DFT results

According to r²SCAN, zinc tantalate (space group P4_2/mnm, no. 136) (+3% uniaxial strain along [001], other dimensions held) has a mean distance to the nearest neighbour of 2.006 Å, a shortest distance from O to its first shell of neighbours of 1.987 Å and a longest distance from O to its first shell of neighbours of 2.184 Å.
At the GGA-PBEsol level, lithium peroxide (space group P-62m, no. 189) (+1% uniaxial strain along [1-100]) shows a lowest optical phonon at the zone centre (negative if imaginary) of 107.6 cm⁻¹, a mean lattice thermal conductivity at 300 K of 6.548 W/(m K), a lattice thermal conductivity across the c axis at 300 K of 5.780 W/(m K), a lattice thermal conductivity along the c axis at 300 K of 8.084 W/(m K) and a mean lattice thermal conductivity at 300 K with a single isotope of each element of 6.572 W/(m K).
According to GGA-PBEsol, alpha-zinc pyrovanadate (space group C2/c, no. 15) (remark: without LO-TO splitting) has a highest zone-center phonon of 964 cm-1.
According to r²SCAN, Ba2YSbO6 (space group R-3) has a volume of 15.0 Å³/atom.
According to HISS, HfNiCuSi2 (space group I-4m2, no. 119) has a density of states within about 0.2 eV of the Fermi level of 0.167 states/eV per atom.
According to OFR2, V2Mo (space group I4/mmm, no. 139) (remark: doubtful: it includes the strain energy of another functional's geometry) has a formation energy of -0.09 eV/atom.
According to HSE06+D3, SiGeCl4 (space group Pmn2_1, no. 31) (+3% biaxial strain in the (100) plane, other dimensions held) (remark: without LO-TO splitting) has a highest zone-center phonon of 611 cm-1.
At the r²SCAN level, VPd2 (space group Immm, no. 71) shows a density of 10.35 g/cm³, a mean distance to the nearest neighbour of 2.681 Å, a lattice constant a of 2.716 Å, a lattice constant b of 3.776 Å, a lattice constant c of 8.255 Å and a mean distance from the V site to its 12 nearest neighbours of 2.707 Å. In experiments on VPd2 (Immm), a = 2.75, b = 3.751, c = 8.25 Å (diffraction, on the paper's own axes).
According to HSE06, ZrCo3Si2 (space group P6/mmm) has a calculated band gap of 0.00 eV.
At the r²SCAN level, zinc gallate (space group Imma, no. 74) (remark: doubtful) shows a hole mass (harmonic mean over directions) of 1.741 m_e.
At the PET-OMAD-S (machine-learned potential) level, CaPdPtGe2 (space group I-4m2, no. 119) shows a volume of 18.4 Å³/atom.
According to LDA, In3AlPAs3 (space group Pmm2, no. 25) (at 2 GPa) has a volume of 24.8 Å³/atom.
At the AK13 level, sphalerite (zinc(II) sulfide) (+4.5% shear strain between [110] and [001]) shows a mean electronic relative permittivity of 4.809 and a long-wavelength refractive index (mean over directions) of 2.193. Experiment gives unstrained ZnS (cubic, F-43m) an electronic permittivity of 5.13. Experiment gives unstrained ZnS (sphalerite, F-43m) a refractive index of 2.368 (visible).
At the r²SCAN level, BaPb3Se4 (space group Cmmm) shows a density of 7.136 g/cm³, a mean distance to the nearest neighbour of 3.118 Å, a lattice constant a of 8.913 Å, a lattice constant b of 12.59 Å, a lattice constant c of 4.457 Å and a mean distance from the Se site to its 6 nearest neighbours of 3.151 Å.
At the PBEsol+D3(BJ) level, barium orthogermanate (space group I4/mmm, no. 139) shows a mean electronic relative permittivity of 4.548, a long-wavelength refractive index (mean over directions) of 2.133 and a birefringence (extraordinary less ordinary index) of -0.035. When Ba2GeO4 (orthorhombic, Pnma) is measured, the refractive index is 1.87 (at 589 nm, greatest principal value).
At the LDA level, Ga2Se3 (space group I41md) (+2.4% biaxial strain in the (001) plane, other dimensions held) shows a calculated band gap of 1.64 eV. Experimentally, unstrained Ga2Se3 (phase not stated) has a band gap of 1.98 eV.